Computed values

According to LDA, germanium (Ge) has a net moment of 0.00 μB/atom. At the r2SCAN+rVV10 level, the (111) surface of BiSb15Br48 (Cm) shows a surface energy of 0.16 J/m2. According to r²SCAN, the MgPtIn (111) surface (Pnma) has a work function of 4.08 eV. According to HSE, NaScSi2O6 pyroxene has a computed least direct gap of 7.21 eV, a density of 3.19 g/cm³ and an energy above competing phases of -25 meV/atom. At the HSE level, ordered Sr0.5Ca0.5Be2N2 (P-3m1) shows a computed least direct gap of 2.93 eV. At the r2SCAN+DMFT at 600 K with a fixed double counting level, Fe4Pt5Zn (P4/mmm) (double counting: fixed, kelvin: 600) shows a magnetic ions' share of the states at the poorer edge of the gap by DMFT, taken as 0 if there is no gap or a wide band sets it of 0.00 %. According to r²SCAN, CaCu4Si3 (P4/mmm) has a bulk modulus of 111 GPa. According to HSE, LiBiSi2O6 (C2/c) has a computed least direct gap of 5.10 eV and a computed band gap with spin-orbit coupling of 4.64 eV. At the r²SCAN level, As2O5 (C2/c) (no spin) shows an energy of formation of -1.13 eV/atom. As measured, As2O5 (P212121) has a formation enthalpy of -924.9 kJ/mol. At the r2SCAN+rVV10 level, BaGdAgTe3 (Cmcm) shows an energy of formation of -1.48 eV/atom. At the r2SCAN+U+rVV10 level, perovskite calcium manganite (Pnma) shows an energy of formation of -2.56 eV/atom. Measurements on it find a formation enthalpy of -1238 kJ/mol (powder). At the r²SCAN level, CuMg3O4 (I4/mmm) shows a computed band gap of 0.00 eV. According to HSE, calcite-type iron borate has a computed band gap of 3.69 eV. At the r²SCAN level, LiZr2N3 (Immm) shows a volume of 11.7 Å³/atom. According to r²SCAN, the ZrCuSn (010) surface (Pnma) has a work function of 4.23 eV. At the r2SCANh level, Ag2MgSiTe4 (I-4) shows a net moment of 0.00 μB/atom.